HSE06 gives a substitutional Ti impurity at the Y site (site 1 of 2) in rhombohedral Sc4Y3N7 [R-3m, No. 166] (1 in 9) a theoretical widest gap near the Fermi level of 0.792 eV and a theoretical gap between filled and empty levels of 0.000 eV.

revTPSS predicts that trigonal ordered In0.5Al0.5P0.25As0.75 [P3m1, No. 156] has a theoretical widest gap near the Fermi level of 0.738 eV and a theoretical gap between filled and empty levels of 0.738 eV.

PBEsol gives tetragonal CdLiPSe4 (100) [I-4, No. 82] (15.4 Å film) a surface energy of 0.2 J/m².

r2SCAN predicts that a substitutional Al impurity at the In site in monoclinic ordered AgInS1.5Se0.5 [C2, No. 5] (1 in 12) has a lattice constant a of 12.81 Å, a lattice constant b of 5.902 Å, a lattice constant c of 5.983 Å, a mean distance from the doped site to its 4 nearest neighbours of 2.306 Å and a change in volume per atom of -1.217 %.

Experimentally, V2MgO4 (Fd-3m) has an ordered moment of 0.47 μB (for V, the component along c, at a low temperature, by neutron diffraction, on a single crystal). MS-B86bl predicts that spinel V2MgO4 [Fd-3m, No. 227] (remark: not the ground state) has a density of states within about 0.4 eV of the Fermi level of 0.493 states/eV per atom, a spin polarisation near the Fermi level of 99.40 % and a largest spin moment on one atom of 1.860 μB.

Experiment gives Nb2Cu3O8 (P-1) a band gap of 2.5 eV (film, 145 nm, 295 K, UV-vis absorption edge). PBE0 predicts that a substitutional Au impurity at the Cu site (site 1 of 2) in triclinic Nb2Cu3O8 [P-1, No. 2] (1 in 6) (remark: not the ground state; doubtful: the cell isn't fully relaxed) has a theoretical widest gap near the Fermi level of 2.305 eV, a theoretical gap between filled and empty levels of 0.857 eV, a net spin moment of the cell of 4 μB and a largest spin moment on one atom of 0.760 μB.

HSE06 gives monoclinic Ca2NaNTe [C2/m, No. 12] (remark: doubtful: a label or description may not fit the structure that was computed) a lattice constant a of 6.830 Å and a lattice constant b of 6.828 Å.

PBEsol+DMFT gives a substitutional Fe impurity at the vanadium site in tetragonal V2CsS2O [P4/mmm, No. 123] (1 in 8) a largest lasting moment of a d shell in the paramagnet of 3.388 μB and a largest instantaneous moment of a d shell of 3.470 μB.

PBEsol predicts that a neutral Al vacancy (site 1 of 2) in MgAl2Se4 [I-4] (35-atom cell) has a net spin moment of the cell of 1 μB and a largest spin moment on one atom of 0.257 μB.

When Cu2ZnSnSe4 (I-4) is measured, the band gap is 1.0 eV (direct). M05-2X predicts that kesterite Cu2ZnSnSe4 [I-4] has a theoretical widest gap near the Fermi level of 3.451 eV and a theoretical gap between filled and empty levels of 3.451 eV.

MS-B86bl gives a substitutional In impurity at the Au site in monoclinic Au4Yb [C2/m, No. 12] (1 in 24) (remark: doubtful) a density of states within about 0.4 eV of the Fermi level of 0.300 states/eV per atom.

r2SCAN predicts that Nb8V2Mo [C2/m] has a shortest distance between two atoms of 2.688 Å.